First-principles data

formula & symmetry & system & functional & remark & volume [Å3/atom] & lab value \\
\hline
SrZnO2 & P3121 & - & rigid-ion Morse (force field) & - & 15.5 & SrZnO2 (Pnma): volume = 13.90 Å³/atom (diffraction) \\
MoNb3Ru2 & Cmmm & - & r2SCAN meta-GGA & - & 16.0 & - \\
AgAl2NaS4 & I-4 & -2% isotropic strain within the (001) plane & N12 & - & 21.2 & - \\
HfNbRh6 & P4/mmm & - & r2SCAN meta-GGA & - & 14.7 & - \\
Ag3AlZn2 & Cmmm & - & HSE06 hybrid DFT & - & 16.1 & - \\
Al3HfMnTiZr & P3m1 & - & mBEEF & doubtful & 17.3 & - \\
RuIr3 & Fmmm & - & MACE-MPA-0 (machine-learned potential) & - & 14.3 & - \\
Ca2Sb & P4/nmm & - & HSE06 hybrid DFT & - & 31.6 & Ca2Sb (I4mm): volume = 30.04 Å³/atom (diffraction) \\
A15 Nb3Pt & Pm-3n & - & SG4 & - & 16.8 & volume = 16.96 Å³/atom (diffraction) \\
beta-PbO2 & P42/mnm & +0.5% biaxial strain in the (110) plane & B3LYP & - & 14.5 & unstrained PbO2 (P42/mnm): volume = 13.87 Å³/atom (diffraction) \\
Mg3O4Zn & P4/mmm & - & PET-OMat-S (machine-learned potential) & - & 9.8 & - \\
CrCu2O4Sc & C2/m & - & PET-OMat-S (machine-learned potential) & - & 12.3 & - \\
CdZn3Se2Te2 & Pm & -1.2% biaxial strain in the (010) plane & HSE06 hybrid DFT & - & 27.1 & - \\
CCr2LaSi2 & P4/mmm & -0.5% [001] uniaxial strain & r2SCAN+rVV10 & - & 14.3 & - \\
GaMoTi2 & Fm-3m & - & DFT-LDA & - & 14.8 & - \\
D019 Fe3Sn & P63/mmc & - & SCAN & - & 14.0 & volume = 13.98 Å³/atom (diffraction) \\
BaO8P2Ti & P-3m1 & - & DFT (PBEsol) & - & 14.0 & - \\
N4TiZr3 & Pmm2 & - & AM05 & - & 11.2 & - \\
Ag7Al & Fm-3m & - & r2SCAN meta-GGA & - & 17.0 & - \\
NbOsP & F-43m & - & GAM & - & 16.3 & - \\
AlBNP & P3m1 & - & DFT-LDA & - & 11.2 & - \\
Mo3N & P6322 & - & BEEF-vdW & - & 13.4 & - \\
BLiO4Si & I-4 & - & PBEsol+D3(BJ) & - & 9.4 & volume = 9.29 Å³/atom (diffraction) \\
BaNiSnSb & Cmcm & - & HSE06 hybrid DFT & - & 26.0 & - \\